Computed values

scandium indium nitride (ScInN₂) (space group P6̄m2), neutral In self-interstitial, 32-atom cell, from the pure elements by PBEsol => E_form 6.93 eV
SnGeSi₄O₁₂ (space group C2) by LAK => calculated electronic band gap 4.35 eV
SnSi7 (space group P-43m), neutral Si vacancy (next to 4 Si), 32-atom cell, Si-rich by r2SCAN => E_form 2.98 eV
titanium aluminum carbide (Ti₃AlC) (space group R3̄m), substitutional B impurity at the C site, 1 in 7 by PBEsol => substitution energy 1.16 eV
MoSeS (space group C2/m), sheet, 1 layer by PBE+D3(BJ) => formation energy from the elements -0.75 eV atom⁻¹
lithium gallium germanide (LiGaGe) (space group P6₃mc), (112̄0) surface, 8.4 Å film by LDA (remark: doubtful: it includes the strain energy of another functional's geometry) => surface energy σ 0.90 J m-2
gallium aluminum antimonide (GaAlSb₂) (space group R3m) by PBEsol => lattice parameter a 4.343 Å, c-axis lattice parameter 21.27 Å, volumetric mass density 4.877 g cm⁻³, mean nearest-neighbour distance 2.655 Å, minimum interatomic distance 2.650 Å
Ge₅Si (space group P3m1), neutral Ge-on-Si antisite, 24-atom cell, Ge-rich by SevenNet-0 (machine-learned potential) => E_form -0.02 eV
Si₂SnGe (space group Pmm2) by r2SCAN => lattice parameter a 4.084 Å, b-axis length 12.31 Å, c-axis lattice parameter 5.759 Å
HfSnSi₂O₈ (space group Fmm2) by r2SCAN => me* 0.99 mₑ
hexagonal lanthanum oxysulfide (space group P3̄m1) by MACE-MPA-0+D3(BJ) (machine-learned potential) => cell volume per atom 19.4 Å³ per atom; vs lab value: volume 19.70 Å³/atom (diffraction)
FeB-type hafnium monosilicide by PBEsol => formation energy from the elements -0.90 eV atom⁻¹; vs lab value: formation enthalpy -34 kcal/mol (298 K, listed as formation energy)
(1 0 0) orthorhombic magnesium silicon nitride surface, 10.6 Å film by PBEsol => surface energy σ 2.04 J m-2
barium strontium hafnium oxide (BaSrHf₂O₆) (space group Cmmm) by r²SCAN0 => calculated electronic band gap 6.33 eV
CaZn2Ge2 (space group P4/nmm) by PBEsol => DOS near EF (about ±0.2 eV) 0.196 states/eV per atom
InAlB2Sb4 (space group Cm) by PBEsol => lattice parameter a 14.01 Å, b-axis length 4.036 Å, c-axis lattice parameter 7.027 Å, volumetric mass density 5.513 g cm⁻³, mean nearest-neighbour distance 2.404 Å, conventional unit-cell parameter β 99.61 degrees
Sn₂Si₃CGe₄ (space group Cm) by PBE => formation energy from the elements 0.25 eV atom⁻¹
hafnium zirconium sulfide (HfZrS₄) (space group P2/m) by rev-vdW-DF2 => cell volume per atom 21.8 Å³ per atom
γ-InSe (space group R3m), S substituting for Se (site 1 of 2), 1 in 14 by LDA => calculated energy gap between occupied and unoccupied states 0.105 eV
calcium nickel zinc phosphide (CaNiZnP₂) (space group I4̄m2), substitutional Fe impurity at the Ni site, 1 in 5 by PBE => DOS near EF (about ±0.4 eV) 0.424 states/eV per atom, spin polarization near the Fermi level -1.59 %, net spin magnetisation per cell 1.571 μ_B, largest atomic spin magnetic moment 1.537 μ_B
(0 1 0) Ga₄AsSb₃ surface (space group Cm), 8.5 Å film by HSE06+D3(BJ) => electron affinity 3.72 eV
WSi₂C₃ (space group P3m1) by PBE => lattice parameter a 3.106 Å, c-axis lattice parameter 16.31 Å
lithium lanthanum tin phosphide (LiLaSnP₂) (space group Pmmm) by PBEsol => DOS near EF (about ±0.4 eV) 0.326 states/eV per atom
In₂ClBr (space group Amm2), two-dimensional structure, 2 layers by vdW-DF-cx => hole effective mass (harmonic mean over directions) 0.250 mₑ